When MnCoBi4 [P2/m] is calculated with PBEsol, the calculated band gap is 0.0 eV.
We ran PBE+D3(BJ) on a 2D sheet of ordered SiAs0.5P0.5 [Cm] (thickness of 2 layers) and found that its calculated band gap is 1.1 eV.
When the (010) facet of ordered Ga0.2Al0.8P0.8As0.2 [Cm] (film thickness 5.9 Å) is calculated with HSE06@PBE, the calculated band gap is 1.2 eV.
We ran HSE06@PBE on a (110) film of CdTe (about 9 Å thick, with Se for the outermost Te) and found that its calculated band gap is 1.8 eV.
When the (110) surface of L10 PdAu [P4/mmm] (6.0 Å film) is calculated with LDA, the calculated band gap is 0.0 eV.
We ran PBEsol on the (110) facet of GeNiSi [F-43m] (film thickness 9.9 Å) and found that its calculated band gap is 0.0 eV.
When Ru2RhNiAl4 [Cmmm] is calculated with PBE, the calculated band gap is 0.0 eV.
In experiments on bulk InN (wurtzite, P63mc), the band gap is 0.7 eV (298 K, approximate). We ran HSEsol on the (10-10) facet of w-indium(III) nitride (film thickness 6.2 Å) and found that its calculated band gap is 1.3 eV.
We ran r2SCAN+rVV10 on a 2D sheet of Sc2Ge2S5 [P-3m1] (thickness of 2 layers) and found that its calculated band gap is 1.1 eV.
We ran PBE on a 2D sheet of TiWS2Se2 and found that its calculated band gap is 0.0 eV.
When bulk CeO2 (fluorite, Fm-3m) is measured, the band gap is 3.2 eV (single crystal, UV-visible absorption). When the (111) facet of fluorite cerium dioxide (film thickness 12.5 Å) is calculated with PBEsol, the calculated band gap is 1.9 eV.
We ran LAK on a (110) film of BP (about 10 Å thick, with As for the outermost P) and found that its calculated band gap is 1.0 eV.
When the (10-10) facet of CoNi2Al3 [P-3m1] (film thickness 14.0 Å) is calculated with PBEsol, the calculated band gap is 0.0 eV.
Experimentally, InP (P63mc) has a band gap of 1.42 eV (nanostructure, 300 K, photoluminescence). We ran HSE06@PBE on the (11-20) surface of wurtzite InP [P63mc] (6.3 Å film) and found that its calculated band gap is 1.9 eV.
We ran optB88-vdW on a (101) surface slab of BaCu2As2 (thickness ≈ 8 Å, indices referred to the ordered cell, P substituted for the outermost As) and found that its calculated band gap is 0.0 eV.
When ZnSe (F-43m) is measured, the band gap is 2.58 eV (298 K). When cubic zinc(II) selenide is calculated with SCAN, the calculated band gap is 1.9 eV.
When Pt3Te4S2 [R3] is calculated with r²SCAN, the calculated band gap is 0.0 eV.
We ran HSE06 on perovskite cesium calcium chloride and found that its calculated band gap is 6.7 eV.
When the (11-20) facet of ordered Mg0.5Cd0.5S0.5Se0.5 [P3m1] (film thickness 4.2 Å) is calculated with HSE06@PBE, the calculated band gap is 3.7 eV.
We ran PBEsol on the (100) facet of AlB2N3 [I-4m2] (film thickness 4.1 Å) (remark: doubtful: the gap is so narrow that the bands may be crossed or inverted) and found that its calculated band gap is 0.0 eV.
Experimentally, NbNO (P21/c) has a band gap of 2.3 eV (film, 40 nm, (100) face, absorption edge from transmittance and reflectance). We ran SCAN on the (100) surface of NbNO [I41md] (7.8 Å film) and found that its calculated band gap is 1.8 eV.
When the (100) facet of RuSeTe [Pmn2_1] (film thickness 7.9 Å) is calculated with HSE06 (remark: doubtful: the step to a band edge, which was taken from another method's bands, may not hold here), the calculated band gap is 0.7 eV.
We ran LDA on the (11-20) facet of Ca2NI [R-3m] (film thickness 7.5 Å) and found that its calculated band gap is 1.4 eV.
We ran HSE06+D3(BJ)-ATM on the (110) facet of ordered Sc0.75In0.25N [P4/mmm] (film thickness 6.8 Å) and found that its calculated band gap is 2.0 eV.